DFT results

InBNP (P-6m2)
functional: LDA
reciprocal of the direction-averaged inverse hole effective mass: 0.350 m₀
VRH shear modulus G: 27.78 GPa
Hill Young's modulus E_H: 74.02 GPa
C11: 340.1 GPa
C12: 192.6 GPa

TaTi2C2Si (P-6m2)
functional: LDA
electronic DOS in a window of about ±0.4 eV centered on the Fermi energy: 0.356 states/eV per atom

W4SeS7 (Cm), -3% biaxial strain in the (100) plane, other dimensions held
functional: PBE+D3(BJ)
reciprocal of the direction-averaged inverse hole effective mass: 0.778 m₀
strain energy per atom: 32.05 meV atom⁻¹
average of the two in-plane principal stresses (tension taken as positive): -10.12 GPa

chromium dioxide (CrO2) (P42nm)
functional: PBE
remark: not the ground state; doubtful
ΔE_f: -1.88 eV per atom
lab value: CrO2 (P42/mnm): formation enthalpy = -598 kJ/mol, or -2.066 eV/atom (298 K)

Sr2TiSnO6 (Fm-3m), P = 4.5 GPa
functional: rigid-ion Morse (force field)
cell volume per atom: 12.4 A^3/atom

SnGe (P63mc), -2.4% strain applied along the [0001] axis
functional: r2SCAN
calculated E_gap: 0.00 eV

ScNbN2O (Cmmm), ε = +2% along [010], all other strain components zero
functional: PBE
lowest zone-center optical phonon frequency (negative if imaginary): 72.92 cm⁻¹
one-third of the trace of the high-frequency dielectric tensor: 6.441
n_avg (long-wavelength limit, mean over directions): 2.538

SiSn (P63mc), +1% biaxial strain in (0001), no Poisson relaxation
functional: HSE06
calculated minimum direct energy gap: 0.553 eV

WTa5Cr2N8 (C2/m), spin polarisation off
functional: PBE
electronic DOS in a window of about ±0.4 eV centered on the Fermi energy: 0.450 states/eV per atom

bcc ruthenium
functional: PET-OMat-S (machine-learned potential)
cell volume per atom: 14.3 A^3/atom
lab value: Ru (P63/mmc): volume = 13.57 Å³/atom (diffraction)

Co2NCl (P3m1)
functional: rSCAN
electronic DOS in a window of about ±0.2 eV centered on the Fermi energy: 0.652 states/eV per atom
mean magnitude of the group velocity on the Fermi surface: 2.464 10⁵ m/s
spin polarisation of the electronic states near the Fermi level: 1.47 %
maximum site-projected spin moment: 1.881 Bohr magnetons

Zn3S2Se (P3m1), P = 6 GPa
functional: GW (G₀W₀@PBE)
calculated minimum direct energy gap: 2.732 eV

Zn4S3Se (P3m1)
functional: HSE06@PBE
calculated minimum direct energy gap: 2.483 eV

Ru2CoRh (Pmm2)
functional: LDA
remark: not the ground state
total magnetic moment per atom: 0.24 μ_B/atom

WSSe (Cm), +1.6% biaxial strain in (100), no Poisson relaxation
functional: GFN1-xTB (tight binding)
reciprocal of the direction-averaged inverse hole effective mass: 0.679 m₀
strain energy per atom: 6.177 meV atom⁻¹
average of the two in-plane principal stresses (tension taken as positive): 3.357 GPa

Bi2O2S (R-3m)
functional: optB88-vdW
cell volume per atom: 19.7 A^3/atom

HgCdS2 (P3m1)
functional: PBE+D3(BJ)
ΔE_f: -0.43 eV per atom

LuCo2GeSi (I4mm)
functional: MACE-MPA-0 (machine-learned potential)
ΔE_f: -0.69 eV per atom

MnFe2NiO6 (P-1)
functional: PBE+U
cell volume per atom: 10.3 A^3/atom

WMoO6 (P4cc), -1% biaxial strain in the (001) plane
functional: PBEsol
cell volume per atom: 13.2 A^3/atom

V3Ru (Fm-3m)
functional: SevenNet-0 (machine-learned potential)
lowest zone-center optical phonon frequency (negative if imaginary): 81.83 cm⁻¹

VCuBr2F (P2/m)
functional: r2SCAN
remark: doubtful: it includes the strain energy of another functional's geometry
ΔE_f: -1.29 eV per atom

HfZr3O8 (C222)
functional: PBEsol
incompressibility: 187 GPa

ZrSnSSe3 (P3m1), +1% biaxial strain in the (0001) plane
functional: PBE+D3(BJ)
a-axis length: 3.797 Å
lattice parameter c: 11.91 Å
ρ_calc: 5.349 g cm⁻³
mean nearest-neighbor separation: 2.670 Å
minimum first-shell coordination distance d_min of Se: 2.717 Å
maximum first-shell bond length around selenium: 2.718 Å